{"formula": "NdMgGa", "sg": "P-62m", "case": "(11-21) surface", "xc": "the study of adsorption in HSE06 (starting from r2SCAN's structures)", "E_ad of Cl using HSE06 [eV]": -2.796}
{"formula": "La2Ni2O5", "sg": "C2/c, #15", "xc": "r2SCAN+U", "site magnetic moment (max.) [μ_B]": 1.62, "saturation magnetic polarisation J_s [T]": 0.00, "energy change from FM to the most stable non-FM ordering [meV per magnetic atom]": -25}
{"formula": "Al5As3S3", "sg": "Cm, #8", "xc": "r2SCAN+rVV10", "heat of formation [eV per atom]": -0.9}
{"formula": "Zn3Ta2O8", "sg": "C2/c", "xc": "DFT-r2SCAN", "density [g/cm3]": 7.16, "ΔE vs. competing phases [meV per atom]": -1, "cohesive energy [eV per atom]": 5.75}
{"formula": "chalcopyrite BeGeAs2", "case": "(110) face", "xc": "r2SCAN+rVV10", "electron affinity E_ea calculated with a semilocal XC functional [eV]": 4.38, "E_vac − E_VBM (semilocal DFT) [eV]": 5.20}
{"formula": "BiInSe3", "sg": "R3m, #160", "case": "(0001) face", "xc": "band alignment in G0W0 (on r2SCAN's bands)", "remark": "from the mean of two unlike faces", "quasiparticle ionisation energy (IE) from G_0W_0 [eV]": 6.32, "G0W0 electron affinity of the most stable surface [eV]": 5.27}
{"formula": "beta-Gd2B4O9", "xc": "PBEsol ΔSCF, scaled to measurement", "estimated energy of the first Ce³⁺ 4f–5d absorption band [eV]": 4.11}
{"formula": "YCoBN", "sg": "P4/nmm, #129", "case": "neutral nitrogen-site vacancy", "xc": "DFT-r2SCAN", "net moment change per monovacancy (ΔM_vac) [μ_B]": 0.00}
{"formula": "TlAuTe3", "sg": "P21/m", "case": "elements: metals", "xc": "r2SCAN+rVV10", "lowest E_f (antisite pair) [eV]": 0.64}
{"formula": "Ti4BN3", "sg": "C2/m", "xc": "DFT-r2SCAN", "K_0 [GPa]": 266}
{"formula": "pyrochlore Y2Ge2O7", "sg": "Fd-3m", "case": "(111) surface", "xc": "DFT-r2SCAN", "remark": "may be polar", "γ_surf [J/m2]": 1.8}
{"formula": "Fe3Ir5", "sg": "Cmmm, #65", "xc": "DFT-r2SCAN", "cell volume per atom [A^3/atom]": 14}
{"formula": "AgInMo2O8", "sg": "C2", "case": "(010) surface", "xc": "DFT-r2SCAN", "γ_surf [J/m2]": 0.2}
{"formula": "Sr2MnAs2", "sg": "Ibam, #72", "xc": "DFT-r2SCAN", "site magnetic moment (max.) [μ_B]": 3.99, "saturation magnetic polarisation J_s [T]": 0.00, "energy change from FM to the most stable non-FM ordering [meV per magnetic atom]": -215}
{"formula": "Cu2GeTe2Se", "sg": "Cmc21, #36", "xc": "DFT-r2SCAN", "heat of formation [eV per atom]": -0.1}
{"formula": "MgNi2Bi4", "sg": "Cmcm, #63", "xc": "r2SCAN+rVV10", "shear modulus of elasticity [GPa]": 20, "tensile modulus [GPa]": 52}
{"formula": "TbVO4", "sg": "I41/amd", "xc": "DFT-r2SCAN", "shear modulus of elasticity [GPa]": 53, "tensile modulus [GPa]": 141}
{"formula": "Y2ZrN3", "sg": "I4/mmm, #139", "xc": "DFT-r2SCAN", "magnetic moment [Bohr magnetons per atom]": 0.0}
{"formula": "MgCd4O5", "sg": "I4/m, #87", "xc": "DFT-r2SCAN", "magnetic moment [Bohr magnetons per atom]": 0.0}
{"formula": "Lu2ReIr3", "sg": "P63/mmc", "xc": "DFT-r2SCAN", "heat of formation [eV per atom]": -0.8}
{"formula": "Zn15SnTa8N24", "sg": "P1, #1", "xc": "HSEsol", "heat of formation [eV per atom]": -0.6}
{"formula": "W2FeB2", "sg": "Immm", "case": "(011) surface", "xc": "DFT-r2SCAN", "γ_surf [J/m2]": 3.8}
{"formula": "MgRu2Sb", "sg": "Fm-3m, #225", "xc": "r2SCAN+rVV10", "magnetic moment [Bohr magnetons per atom]": 0.0}
{"formula": "Ga2GeSe", "sg": "P-4m2, #115", "xc": "r2SCAN+rVV10", "K_0 [GPa]": 62}